{"compound": "CsSi (cesium monosilicide)", "space_group": "I41/acd", "method": "PBEsol", "unit-cell parameter a [Å]": 11.20, "c [Å]": 18.21, "ρ_calc [g/cc]": 3.748, "mean NN distance [Å]": 3.063, "shortest Si–neighbor distance in the first coordination shell [Å]": 2.425, "longest Si bond length in the first coordination shell [Å]": 2.433}
{"compound": "Ni2Co3Ge2Si3", "space_group": "Cmmm", "method": "PBE+D3(BJ)", "unit-cell parameter a [Å]": 3.853, "lattice parameter b [Å]": 22.64, "c [Å]": 2.734, "ρ_calc [g/cc]": 7.293, "mean NN distance [Å]": 2.348}
{"compound": "Ti8Si7Ge", "space_group": "P2/m", "system": "[100] axis strained uniaxially by +1.2%", "method": "PBE", "unit-cell parameter a [Å]": 4.292, "lattice parameter b [Å]": 7.301, "c [Å]": 7.619, "ρ_calc [g/cc]": 4.544, "mean NN distance [Å]": 2.625, "shortest Si–neighbor distance in the first coordination shell [Å]": 2.607}
{"compound": "WSnO5", "space_group": "Pmn21", "method": "r2SCAN", "unit-cell parameter a [Å]": 3.802, "lattice parameter b [Å]": 3.871, "c [Å]": 13.38, "ρ_calc [g/cc]": 6.455, "mean NN distance [Å]": 1.882, "shortest Sn–neighbor distance in the first coordination shell [Å]": 1.934}
{"compound": "AlLiK8P4", "space_group": "C2/m", "system": "+1% isotropic strain within the (010) plane", "method": "PBE", "unit-cell parameter a [Å]": 18.44, "lattice parameter b [Å]": 5.664, "c [Å]": 10.02, "ρ_calc [g/cc]": 1.516, "mean NN distance [Å]": 2.852, "shortest P–neighbor distance in the first coordination shell [Å]": 2.203}
{"compound": "Pd8PI", "space_group": "P-4", "method": "PBE", "unit-cell parameter a [Å]": 5.304, "c [Å]": 5.889, "ρ_calc [g/cc]": 10.12, "mean NN distance [Å]": 2.409, "shortest Pd–neighbor distance in the first coordination shell [Å]": 2.357, "longest Pd bond length in the first coordination shell [Å]": 2.414}
{"compound": "elpasolite cesium lithium lanthanum chloride", "system": "external pressure of 1 GPa", "method": "PBE", "unit-cell parameter a [Å]": 10.67, "ρ_calc [g/cc]": 3.410, "mean NN distance [Å]": 2.833, "shortest La–neighbor distance in the first coordination shell [Å]": 2.763, "longest La bond length in the first coordination shell [Å]": 2.763, "relative change in volume ΔV/V_0 [%]": -4.727, "experiment": "Cs2LiLaCl6 (elpasolite (cubic K2NaAlF6 type), Fm-3m) at ambient pressure: a = 10.724 Å (powder X-ray diffraction); Cs2LiLaCl6 (elpasolite, Fm-3m): density = 3.3 g/cm³ (single crystal, Ce-doped)"}
{"compound": "TiW3", "space_group": "C2/m", "system": "+2% uniaxial strain along [010]", "method": "r2SCAN", "unit-cell parameter a [Å]": 9.464, "lattice parameter b [Å]": 4.558, "c [Å]": 6.311, "ρ_calc [g/cc]": 15.53, "mean NN distance [Å]": 2.704, "shortest W–neighbor distance in the first coordination shell [Å]": 2.680}
{"compound": "Mn3CaBa2O9", "space_group": "Cmm2", "method": "PBE+U", "unit-cell parameter a [Å]": 5.437, "lattice parameter b [Å]": 16.20, "c [Å]": 4.297}
{"compound": "H2ZnSO5", "space_group": "P-1", "system": "-2.4% biaxial strain in the (100) plane", "method": "r2SCAN", "unit-cell parameter a [Å]": 5.190, "lattice parameter b [Å]": 5.009, "c [Å]": 7.308, "ρ_calc [g/cc]": 3.506, "mean NN distance [Å]": 1.373, "shortest Zn–neighbor distance in the first coordination shell [Å]": 2.022, "experiment": "unstrained H2ZnSO5 (C2/c): density = 3.28 g/cm³ (288 K)"}
{"compound": "Hg2AsF", "space_group": "P-6m2", "system": "+0.75% biaxial strain in the (0001) plane", "method": "PBE", "unit-cell parameter a [Å]": 4.625, "c [Å]": 5.381, "ρ_calc [g/cc]": 8.247, "mean NN distance [Å]": 2.670, "shortest As–neighbor distance in the first coordination shell [Å]": 2.670, "longest As bond length in the first coordination shell [Å]": 2.691}
{"compound": "Mo4AlC3", "space_group": "P63/mmc", "method": "r2SCAN", "unit-cell parameter a [Å]": 3.099, "c [Å]": 23.31, "ρ_calc [g/cc]": 7.656, "mean NN distance [Å]": 2.211, "shortest C–neighbor distance in the first coordination shell [Å]": 2.058, "longest C bond length in the first coordination shell [Å]": 2.219}
{"compound": "Ga4Al3Sb7", "space_group": "R3m", "method": "PBEsol", "unit-cell parameter a [Å]": 4.342, "c [Å]": 74.38, "ρ_calc [g/cc]": 4.972, "mean NN distance [Å]": 2.654}
{"compound": "LiMg2Ge", "space_group": "F-43m", "method": "r2SCAN", "unit-cell parameter a [Å]": 6.665, "ρ_calc [g/cc]": 2.875, "mean NN distance [Å]": 2.886}
{"compound": "NiMgGeO4", "space_group": "Imma", "method": "PBE+U", "unit-cell parameter a [Å]": 5.934, "lattice parameter b [Å]": 5.934, "c [Å]": 8.455}
{"compound": "CoNi4Cu5", "space_group": "P-6m2", "method": "PBEsol", "unit-cell parameter a [Å]": 2.466, "c [Å]": 20.55, "ρ_calc [g/cc]": 9.384, "mean NN distance [Å]": 2.466, "shortest Cu–neighbor distance in the first coordination shell [Å]": 2.466, "longest Cu bond length in the first coordination shell [Å]": 2.517}
{"compound": "Sc2O3", "space_group": "R-3c", "system": "at 15 GPa", "method": "PBEsol", "unit-cell parameter a [Å]": 5.231, "c [Å]": 13.64, "ρ_calc [g/cc]": 4.251, "mean NN distance [Å]": 2.013, "Sc-site bond length averaged over the 6 nearest neighbours [Å]": 2.076, "experiment": "Sc2O3 (body-centred cubic, Ia-3) at ambient pressure: density = 3.864 g/cm³"}
{"compound": "vacancy-ordered double perovskite caesium hexachloroplumbate(IV)", "system": "[111] axis strained uniaxially by +1.5%", "method": "PBE", "unit-cell parameter a [Å]": 10.86, "ρ_calc [g/cc]": 3.560, "mean NN distance [Å]": 2.851, "shortest Cl–neighbor distance in the first coordination shell [Å]": 2.574, "longest Cl bond length in the first coordination shell [Å]": 2.574, "average transverse strain [%]": -0.362, "experiment": "unstrained Cs2PbCl6 (Fm-3m): a = 10.415 Å (experimental value quoted from earlier work)"}
{"compound": "Sc4YAl2N7", "space_group": "R3m", "method": "PBE", "unit-cell parameter a [Å]": 3.161, "c [Å]": 53.88, "ρ_calc [g/cc]": 4.495, "mean NN distance [Å]": 2.211, "shortest Al–neighbor distance in the first coordination shell [Å]": 2.145, "longest Al bond length in the first coordination shell [Å]": 2.148}
{"compound": "Fe2Sr3O5Br2", "space_group": "I4/mmm", "system": "[001] axis strained uniaxially by +1.5%", "method": "PBE+D3(BJ)", "unit-cell parameter a [Å]": 3.918, "c [Å]": 25.94, "ρ_calc [g/cc]": 5.125, "mean NN distance [Å]": 2.307, "shortest Sr–neighbor distance in the first coordination shell [Å]": 2.539, "longest Sr bond length in the first coordination shell [Å]": 2.874, "experiment": "unstrained Fe2Sr3O5Br2 (I4/mmm): a = 3.955, c = 25.415 Å (diffraction)"}
{"compound": "Nb2TaN3", "space_group": "P-6m2", "system": "+3% isotropic strain within the (0001) plane", "method": "r2SCAN", "unit-cell parameter a [Å]": 3.037, "c [Å]": 8.563, "ρ_calc [g/cc]": 9.924, "mean NN distance [Å]": 2.257, "shortest N–neighbor distance in the first coordination shell [Å]": 2.254, "longest N bond length in the first coordination shell [Å]": 2.269}
{"compound": "In4AsP3", "space_group": "P-43m", "method": "PBE", "unit-cell parameter a [Å]": 6.013, "ρ_calc [g/cc]": 4.789, "mean NN distance [Å]": 2.597}
{"compound": "NbInBa4O8", "space_group": "C2/m", "system": "+3% isotropic strain within the (100) plane", "method": "r2SCAN", "unit-cell parameter a [Å]": 13.82, "lattice parameter b [Å]": 4.267, "c [Å]": 8.612, "ρ_calc [g/cc]": 6.094, "mean NN distance [Å]": 2.217, "shortest In–neighbor distance in the first coordination shell [Å]": 2.134}
{"compound": "In2Mg5", "space_group": "C2/m", "system": "+1% isotropic strain within the (100) plane", "method": "PBEsol", "unit-cell parameter a [Å]": 15.68, "lattice parameter b [Å]": 6.213, "c [Å]": 7.419, "ρ_calc [g/cc]": 3.638, "mean NN distance [Å]": 2.960, "shortest Mg–neighbor distance in the first coordination shell [Å]": 2.939}
{"compound": "Bi2O2Se (bismuth oxyselenide)", "space_group": "I4/mmm", "system": "+3.6% isotropic strain within the (110) plane", "method": "PBEsol", "unit-cell parameter a [Å]": 3.907, "c [Å]": 12.59, "ρ_calc [g/cc]": 9.154, "mean NN distance [Å]": 2.522, "shortest O–neighbor distance in the first coordination shell [Å]": 2.335, "longest O bond length in the first coordination shell [Å]": 2.335, "experiment": "unstrained Bi2O2Se (body-centred tetragonal layered, I4/mmm): a = 3.89 Å (X-ray diffraction)"}
{"compound": "AlInSb2", "space_group": "P-4m2", "system": "-2.25% isotropic strain within the (001) plane", "method": "PBEsol", "unit-cell parameter a [Å]": 4.372, "c [Å]": 6.452, "ρ_calc [g/cc]": 5.188, "mean NN distance [Å]": 2.688, "shortest Al–neighbor distance in the first coordination shell [Å]": 2.658, "longest Al bond length in the first coordination shell [Å]": 2.658}
{"compound": "orthorhombic tridymite (silicon(IV) oxide)", "space_group": "C2221", "system": "[010] axis strained uniaxially by +1.5%", "method": "PBEsol", "unit-cell parameter a [Å]": 5.009, "lattice parameter b [Å]": 9.009, "c [Å]": 8.292, "ρ_calc [g/cc]": 2.133, "mean NN distance [Å]": 1.615, "shortest Si–neighbor distance in the first coordination shell [Å]": 1.610, "experiment": "SiO2 (C2221): a = 5.034, b = 8.755, c = 8.212 Å (diffraction, on the paper's own axes); unstrained SiO2 (α-tridymite, C2221): density = 2.26 g/cm³ (natural mineral)"}
{"compound": "Al3AsSb2", "space_group": "P3m1", "system": "[11-20] axis strained uniaxially by +3%", "method": "PBE", "unit-cell parameter a [Å]": 4.279, "c [Å]": 21.06, "ρ_calc [g/cc]": 3.896, "mean NN distance [Å]": 2.591, "shortest As–neighbor distance in the first coordination shell [Å]": 2.500, "longest As bond length in the first coordination shell [Å]": 2.611}
{"compound": "ZnTe (zinc telluride)", "space_group": "P6422", "method": "PBEsol", "unit-cell parameter a [Å]": 4.266, "c [Å]": 9.575, "ρ_calc [g/cc]": 6.371, "mean NN distance [Å]": 2.664, "shortest Te–neighbor distance in the first coordination shell [Å]": 2.664, "longest Te bond length in the first coordination shell [Å]": 2.664, "experiment": "ZnTe (cubic, F-43m): density = 5.636 g/cm³ (single crystal, 298 K)"}
{"compound": "MoWS2Se2", "space_group": "P3m1", "method": "PBE+D3(BJ)", "unit-cell parameter a [Å]": 3.214, "c [Å]": 12.40, "ρ_calc [g/cc]": 7.513, "mean NN distance [Å]": 2.448}
{"compound": "VZnTlO4", "space_group": "P21", "method": "PBE+U", "unit-cell parameter a [Å]": 8.933, "lattice parameter b [Å]": 5.815, "c [Å]": 9.542, "lattice parameter β (conventional cell) [degrees]": 90.50}
{"compound": "Sn2Ba3Te7", "space_group": "I4/mmm", "system": "external pressure of 1 GPa", "method": "PBEsol", "unit-cell parameter a [Å]": 5.508, "c [Å]": 27.83, "ρ_calc [g/cc]": 6.068, "mean NN distance [Å]": 2.993, "shortest Te–neighbor distance in the first coordination shell [Å]": 2.722, "longest Te bond length in the first coordination shell [Å]": 3.149}